Calculated properties

Task: estimate the r2SCAN meta-GGA result for Fe3Ni2 in P-3m1.
Answer: calculated band gap 0.00 eV

Task: estimate the MACE-MPA-0 (machine-learned potential) result for Sn2Ge2SSe3 in I4/mmm (pressurized to 3 GPa).
Answer: volume 23.4 Å³/atom

Task: estimate the HSEsol result for Ru2Cu3 in R-3m.
Answer: calculated band gap 0.00 eV

Task: estimate the AM05 result for BaSrRu2O6 in P6_3/mmc (pressurized to 6 GPa).
Answer: calculated band gap 0.00 eV

Q: What does MACE-MPA-0 (machine-learned potential) give for K2Li2SrP2 in R-3m?
A: The energy of formation is -0.60 eV/atom.

Q: What does HSE03 give for C10H7F2N3O in P-1 (at 1.5 GPa) (remark: doubtful)?
A: The hole mass (harmonic mean over directions) is 1.971 m_e.

Task: estimate the PET-OMat-S (machine-learned potential) result for Pd2CuSn in P4/mmm.
Answer: shear modulus (Hill average) 45.47 GPa, Young's modulus (Hill average) 122.6 GPa, elastic constant C11 172.1 GPa, elastic constant C12 106.8 GPa, elastic constant C13 117.4 GPa and elastic constant C33 182.6 GPa

Q: What does DFT (PBEsol) give for CdSnSTe in Pm?
A: The energy relative to the P21/m order is 9.752 meV/atom.

Task: estimate the r2SCAN meta-GGA result for C3H6MoN2O6 in P2_1/m.
Answer: calculated smallest direct gap 2.993 eV

Task: estimate the rev-vdW-DF2 result for SnSc6Te10 in R-3m.
Answer: calculated smallest direct gap 0.730 eV

In experiments on C5H5BrClN (Pca21) at ambient pressure, the volume is 12.89 Å³/atom (297 K, diffraction).
Task: estimate the r²SCAN+D3(BJ) result for C5H5BrClN in Pca2_1 (pressurized to 0.5 GPa).
Answer: volume 11.9 Å³/atom

Task: estimate the DFT (PBEsol) result for Ti5Au in C2/m.
Answer: energy of formation -0.17 eV/atom

Q: What does MACE-MPA-0 (machine-learned potential) give for CuZn4O5 in Immm?
A: The energy of formation is -1.24 eV/atom.

Task: estimate the PET-OMat-S (machine-learned potential) result for Mn4Co3Fe in P4/mmm.
Answer: energy of formation -0.02 eV/atom

Q: What does r²SCAN+D3(BJ) give for gray arsenic ((0001) plane strained biaxially by -1.2%)?
A: The energy relative to the unstrained cell is 2.707 meV/atom and the mean in-plane stress, positive in tension is -1.470 GPa.

Q: What does HSE06+D3(BJ) give for Sb4S3Se2Te in P3m1?
A: The calculated smallest direct gap is 0.716 eV.

Task: estimate the SevenNet-0 (machine-learned potential) result for EuAuBi in P6_3/mmc.
Answer: energy of formation -0.72 eV/atom

Q: What does r2SCAN meta-GGA give for AuNi2In2 in I4mm?
A: The energy of formation is 0.06 eV/atom.

Task: estimate the PET-MAD-S 1.6 (machine-learned potential) result for NaBrF6 in R-3m.
Answer: volume 13.4 Å³/atom

Task: estimate the r²SCAN+D3(BJ)-ATM result for V2TaC2 in C2/c (in the unit cell of Zr2TaC2).
Answer: density of states within about 0.2 eV of the Fermi level 0.476 states/eV per atom, spin polarisation near the Fermi level -11.37 % and largest spin moment on one atom 1.439 μB

Q: What does HSE06 hybrid DFT give for InGa4P4Sb in Imm2 ((001) plane strained biaxially by -1%)?
A: The calculated band gap is 0.88 eV.

Task: estimate the HSE06 hybrid DFT result for La3CuZrS7 in P6_3.
Answer: energy of formation -2.01 eV/atom

Q: What does r2SCAN meta-GGA give for InAl4NSb4 in I-4 (pressurized to 1 GPa)?
A: The hole mass (harmonic mean over directions) is 0.607 m_e, the shear modulus (Hill average) is 37.52 GPa, the Young's modulus (Hill average) is 96.03 GPa, the elastic constant C11 is 113.9 GPa and the elastic constant C12 is 46.30 GPa.

Task: estimate the r2SCAN meta-GGA result for Ti3Rh2Cu2Al in Pmm2 ((001) plane strained biaxially by +2.4%, remaining dimensions unchanged) (remark: doubtful: two programs disagree under PBEsol).
Answer: energy relative to the unstrained cell 13.91 meV/atom

Q: What does DFT (PBEsol) give for a sheet of Sb2SeS2 (biaxial strain ε∥ = +3%)?
A: The ionization energy is 5.28 eV.

Task: estimate the mTASK result for KNaZnCdSbAs in P3m1.
Answer: mean electron mass 0.09 m_e

Task: estimate the HISS result for Fe6PtNi2 in P-3m1 (remark: doubtful: it relaxed to a cell whose proportions differ from the given one's by over 8%).
Answer: volume 12.9 Å³/atom

Task: estimate the GFN1-xTB (tight binding) result for InB3N4 in Amm2 ((010) plane strained biaxially by +1.5%, remaining dimensions unchanged) (remark: doubtful: it relaxed to a cell whose proportions differ from the given one's by over 8%).
Answer: energy relative to the unstrained cell 8.162 meV/atom and mean in-plane stress, positive in tension 7.019 GPa

Q: What does r2SCAN meta-GGA give for FeCu2Co2Pt4 in Cm?
A: The calculated band gap is 0.00 eV.

Task: estimate the DFT-LDA result for HfZr2Mn3 in P-3m1 (nonmagnetic calculation) (remark: doubtful: it includes the strain energy of another functional's geometry).
Answer: energy relative to the ferromagnetic start -559.7 meV per Mn atom

Task: estimate the HSE06+D3(BJ) result for C4H16Cl4FeN2 in P2_1/c.
Answer: largest spin moment on one atom 3.599 μB

Task: estimate the rVV10 result for Sn2S3Te in P3m1.
Answer: density of states within about 0.2 eV of the Fermi level 0.336 states/eV per atom, shear modulus (Hill average) 13.42 GPa, Young's modulus (Hill average) 35.16 GPa, elastic constant C11 74.31 GPa, elastic constant C12 28.64 GPa and elastic constant C13 17.15 GPa